Calculated properties

Q: What does r²SCAN give for a (110) surface slab of KCl (thickness ≈ 9 Å, Na substituted for the outermost K)?
A: The calculated minimum vertical band gap is 4.921 eV.

Q: What does WC give for the (1 0 0) MgFeF4 surface (space group Cmmm, no. 65) (t_film = 10.0 Å)?
A: The magnetization M is 0.7 μ_B/atom.

Task: estimate the LDA result for the (1 0 0) InScO3 surface (space group C2/m, no. 12) (t_film = 11.5 Å) (remark: doubtful: it includes the strain energy of another functional's geometry).
Answer: surface formation energy 1.3 J m-2

As measured, bulk Zr0.5Ti0.5O2 (alloy, Pbcn) has a band gap of 3.65 eV (diffuse reflectance at room temperature).
Q: What does LDA give for the (0 0 1) ordered Zr0.5Ti0.5O2 surface (space group P2/c, no. 13) (t_film = 5.2 Å)?
A: The calculated minimum vertical band gap is 2.854 eV.

Task: estimate the RPBE result for a neutral H vacancy (site 1 of 2) in a sheet of CaH4CdO4 (20-atom cell).
Answer: net spin magnetisation per cell 1 Bohr magnetons and largest on-site spin moment 0.846 Bohr magnetons

Q: What does GGA-PBE give for In4AsPSb2 (space group Pm, no. 6)?
A: The bulk modulus B is 44 GPa.

Task: estimate the GGA-PBEsol result for Ga substituting for Si (next to 1 Mo, 5 Si and 4 W) in W2MoSi6 (space group Fmmm) (1 in 18) (remark: doubtful).
Answer: density of states N(E) averaged over approximately E_F ± 0.4 eV 0.168 states/eV per atom

Task: estimate the LDA result for ordered Cs0.25K0.75 (space group P4/mmm, no. 123).
Answer: volume 63 A^3/atom